Computed values

Task: estimate the r2SCAN+D3(BJ) result for NTe2O (P-1).
Answer: lowest Γ-point phonon frequency excluding acoustic modes (imaginary reported as negative) 26.94 cm^-1

Task: estimate the r2SCAN result for FeCuN (P4/nmm).
Answer: electronic density of states near the Fermi level (within about 0.2 eV) 0.449 states/eV per atom, spin polarization around the Fermi energy -4.89 % and maximum local spin moment 3.184 μ_B

Task: estimate the SCAN result for Ba2CaSeO6 (Fm-3m).
Answer: theoretical lowest direct bandgap 2.845 eV

Q: What does rVV10 give for HfSn3S3Se5 (P3m1) (+1.5% uniaxial strain along [11-20])?
A: The atomic volume is 25.7 A^3/atom.

Q: What does r2SCAN give for AgZn2GaTe4 (I-42m)?
A: The E_form is -0.45 eV per atom.

Q: What does PET-OMat-S (machine-learned potential) give for Mg2Pb2SeTe3 (P-4m2)?
A: The E_form is -0.59 eV per atom.

Task: estimate the r2SCAN result for YLu3Co4 (Cm).
Answer: electronic density of states near the Fermi level (within about 0.4 eV) 1.011 states/eV per atom, max. Γ phonon freq. (computed cell) 287.6 cm^-1 and E_mix (ref. YCo and LuCo, both Cmcm) 3.244 meV/atom

Q: What does r2SCAN give for W3Ta2Mo7 (Immm)?
A: The electronic density of states near the Fermi level (within about 0.4 eV) is 0.458 states/eV per atom, the max. Γ phonon freq. (computed cell) is 263.8 cm^-1 and the E_mix (ref. WMo3 and WTa3, both Fm-3m) is -91.53 meV/atom.

Task: estimate the LDA result for Zr4STe7 (P3m1) (remark: doubtful: it includes the strain energy of another functional's geometry).
Answer: E_form -0.82 eV per atom

Task: estimate the PBEsol+SOC result for MgNi2O3 (C2/m).
Answer: maximum local spin moment 1.327 μ_B and magnitude of the largest atomic orbital magnetic moment 0.122 μ_B

Task: estimate the PBEsol result for KAgF6 (R-3m).
Answer: E_form -1.37 eV per atom

Q: What does r2SCAN give for Mg2Cd2SSe3 (P3m1)?
A: The lattice constant a is 4.237 Å, the unit cell dimension c is 13.72 Å, the density is 4.222 g/cm^3, the average nearest-neighbor distance ⟨d_NN⟩ is 2.557 Å, the shortest center-to-vertex distance in the Cd coordination polyhedron is 2.569 Å and the longest Cd–X distance (X = first-shell neighbor) is 2.660 Å.

Q: What does r2SCAN+rVV10 give for AlCo2Ni (P4/mmm)?
A: The E_form is -0.25 eV per atom.

Q: What does HSE06 give for MgNiCuSn (F-43m)?
A: The stiffness matrix element C44 is 75.39 GPa, the ν_H is 0.312, the v_L (polycrystal) is 4.763 km s⁻¹, the aggregate shear-wave velocity V_S is 2.490 km s⁻¹ and the Debye temperature from elastic wave velocities is 335.5 K.

Q: What does r2SCAN give for MgAgF4 (I4/mcm)?
A: The atomic volume is 11.6 A^3/atom.

Task: estimate the SevenNet-l3i5 (machine-learned potential) result for wurtzite CdTe (P6_3mc) ((11-20) in-plane biaxial strain of +3%) (remark: without LO-TO splitting).
Answer: ω_max(Γ) 125 cm^-1
In experiments on unstrained CdTe (F-43m), the highest zone-centre phonon is 141 cm⁻¹ (Raman scattering).